Calculated properties

Compound & Symmetry & System & Method & Remark & Result & experiment \\
\hline
K3BiV2O8 & P-3m1 & - & PBE+U & - & net magnetization 0.00 μB/atom & - \\
CrN2Zr & P-6m2 & - & DFT-PBEsol & not the ground state & D(E) averaged from about 0.2 eV below to about 0.2 eV above E_F 0.517 states/eV per atom; mean carrier speed at the Fermi energy 3.736 10⁵ m/s; spin polarization ratio near the Fermi energy 26.01 %; largest on-site spin moment 2.629 μB & - \\
AsIn2Sb & P-4m2 & +3% uniaxial strain along [001] & DFT-PBE & - & volume 33.3 A^3/atom & - \\
O6Sr2TaZr & P4/mmm & - & DFT (r2SCAN) & - & D(E) averaged from about 0.2 eV below to about 0.2 eV above E_F 0.219 states/eV per atom & - \\
FFeO3Sr2 & P4/nmm & +0.5% biaxial strain in the (001) plane & DFT (r2SCAN) & doubtful & D(E) averaged from about 0.4 eV below to about 0.4 eV above E_F 0.114 states/eV per atom; spin polarization ratio near the Fermi energy -43.03 % & - \\
AsGa2Sb & R3m & on the lattice of In2AsSb & DFT-PBE & doubtful & D(E) averaged from about 0.2 eV below to about 0.2 eV above E_F 0.067 states/eV per atom & - \\
In6SSe2Te6 & - & two-dimensional (2D) nanosheet, on the lattice of Sb6SSe2Te6 & DFT (r2SCAN) & - & D(E) averaged from about 0.2 eV below to about 0.2 eV above E_F 0.237 states/eV per atom & - \\
AsGa2P & P3m1 & at 1.5 GPa & DFT-PBE & - & calculated bandgap 0.79 eV & AsGa2P (alloy, F-43m) at ambient pressure: band gap = 2.0 eV (300 K) \\
wurtzite AsIn & P6_3mc & -1% biaxial strain in the (11-20) plane & DFT-PBEsol & - & unit-cell edge length a 4.275 Å; c lattice constant 6.992 Å; theoretical density 5.644 g/cm^3; average distance from each atom to its closest neighbor 2.622 Å; minimum first-shell distance around As 2.622 Å; distance from arsenic to the furthest atom in its first coordination sphere 2.630 Å & unstrained AsIn (phase not stated): density = 5.67 g/cm³ (single crystal, 4 K); unstrained AsIn (wurtzite, P63mc): a = 4.274 Å \\
BrIK2 & P4/mmm & +4.5% shear strain between [100] and [001] & DFT-PBE & without LO-TO splitting & highest Γ-point phonon frequency 132 1/cm & - \\
Ga2TeSe & R3m & - & PBE+D3(BJ) & - & theoretical density 5.310 g/cm^3; average distance from each atom to its closest neighbor 2.513 Å; unit-cell edge length a 3.936 Å; c lattice constant 48.39 Å; mean distance between the gallium site and the 4 closest atoms 2.548 Å & - \\
PbCaHf2O6 & P4/mmm & at 6 GPa & DFT-PBEsol & - & relative change in volume ΔV/V_0 -3.075 % & - \\
AlP & P-6m2 & at 2 GPa & DFT (LDA) & - & volume 15.9 A^3/atom & - \\
SSe2V2 & P-3m1 & at 2 GPa & DFT (LDA) & doubtful: the run may have ended in a false, metastable or unconverged electronic or spin state & net magnetization 0.28 μB/atom & - \\
fluorite-type H2Ti & - & +1.2% uniaxial strain along [111] & SCAN & - & volume 7.0 A^3/atom & unstrained H2Ti (Fm-3m): volume = 7.42 Å³/atom (diffraction) \\
MnSe & R-3m & +2% biaxial strain in the (0001) plane & DFT-PBE & - & perpendicular strain ε_⊥ along the (0001) normal -1.782 % & - \\
F4MgZn & Cmmm & -1.6% uniaxial strain along [010] & HSE06@PBE & - & calculated direct band gap 7.825 eV & - \\
BaO6SrTi2 & Cm & +2% biaxial strain in the (001) plane & DFT-PBEsol & - & strain energy E_s 5.082 meV atom⁻¹; half-trace of the in-plane stress tensor (compression negative) 3.344 GPa & - \\
CNNb2 & Pmm2 & -1% biaxial strain in the (100) plane & DFT-PBE & - & lowest q = 0 optical phonon frequency ν_opt (minus sign if imaginary) 186.8 1/cm & - \\
Cu2InGaO4 & P-3m1 & - & DFT-PBEsol & doubtful & m_h* (harmonic average over directions) 3.052 m_0 & - \\
ClI2Na3 & P-3m1 & -1.5% biaxial strain in the (0001) plane & PBE+D3 & - & strain energy E_s 1.718 meV atom⁻¹; half-trace of the in-plane stress tensor (compression negative) -0.566 GPa & - \\
FeNi & C2/m & +1.5% biaxial strain in the (100) plane & DFT-PBE & - & unit-cell edge length a 8.264 Å; unit cell dimension b 2.561 Å; c lattice constant 4.455 Å; theoretical density 8.208 g/cm^3; average distance from each atom to its closest neighbor 2.458 Å; minimum first-shell distance around Fe 2.458 Å & unstrained FeNi (tetrataenite, P4/mmm): density = 8.275 g/cm³ (calculated from cell) \\
Ge2Pd3PtSn2 & Pm & - & DFT-PBEsol & - & formation energy -0.54 eV/atom & - \\
W2MoO9 & Cmmm & +3% biaxial strain in the (100) plane, other dimensions held & HSE06@PBE & - & calculated bandgap 1.74 eV & - \\